DFT results

According to TPSS, Ti4B2PSe (P-6m2) has a density of states within about 0.2 eV of the Fermi level of 0.548 states/eV per atom.
According to SCAN, cubic InCuIrZr (F-43m) has a density of states within about 0.2 eV of the Fermi level of 0.652 states/eV per atom and a mean Fermi velocity of 4.026 10⁵ m/s.
At the DFT-r2SCAN level, Y6InBiO2 (Fm-3m) (+0.5% uniaxial strain along [110]) shows a lowest optical phonon at the zone centre (negative if imaginary) of 61.65 cm⁻¹.
According to vdW-DF2, clausthalite (lead selenide) (ε_biax = -2.4% in the (110) plane) has a volume of 31.9 Å³/atom. In the lab, unstrained PbSe (Fm-3m) shows a volume of 28.71 Å³/atom (diffraction).
At the TPSS level, tetragonal Ga2Se2Te (I4_1md) (-4.5% biaxial strain in (110), no Poisson relaxation) shows an energy relative to the unstrained cell of 19.60 meV/atom and a mean in-plane stress, positive in tension of -2.469 GPa.
At the rVV10 level, tetragonal CrCu2S4 (P-42m) (ε_biax = -1% in the (001) plane) shows an energy relative to the unstrained cell of 1.547 meV/atom and a mean in-plane stress, positive in tension of -1.231 GPa.
According to WC, rhombohedral Mo2NbTiO6 (R3) has a density of states within about 0.2 eV of the Fermi level of 0.636 states/eV per atom, a spin polarisation near the Fermi level of -23.52 % and a largest spin moment on one atom of 1.105 μB.
According to LDA+U, PtHgF6 (R-3) has a volume of 12.8 Å³/atom.
According to DFT-PBEsol, orthorhombic AgAuO2 (Pmna) has a formation energy of -0.14 eV/atom.
At the AM05 level, CrRh5 (Cmmm) shows a net magnetic moment of 0.11 μB/atom.
At the N12 level, Sc2TaAsO8 (Cmmm) shows a hole mass (harmonic mean over directions) of 2.344 m_e.
At the DFT-PBEsol level, tetragonal ordered Ta0.5Nb2.5Si2 (P4/m) shows a longitudinal speed of sound in a polycrystal of 6.788 km/s, a transverse speed of sound in a polycrystal of 3.897 km/s and an elastic Debye temperature of 516.1 K.
According to PET-OMAD-S (machine-learned potential), tetragonal ordered Ga0.8Al0.2P (I-4m2) has a volume of 20.2 Å³/atom.
At the revTPSS level, cubic ordered AlSb0.75As0.25 (P-43m) shows a hole mass (harmonic mean over directions) of 0.198 m_e and an energy of mixing from AlAs and AlSb in the F-43m structure of 24.42 meV/atom.
At the r2SCAN+D3(BJ) level, monoclinic ordered Sn0.125Ge0.875AsSe (P2) shows a highest zone-centre vibration of the computed cell of 319.4 cm⁻¹ and an energy of mixing from GeAsSe and SnAsSe in the Pnna structure of 3.654 meV/atom.
At the DFT-HSE06 level, tetragonal ZnLiRbSe2 (I-4m2) shows a calculated smallest direct gap of 2.937 eV.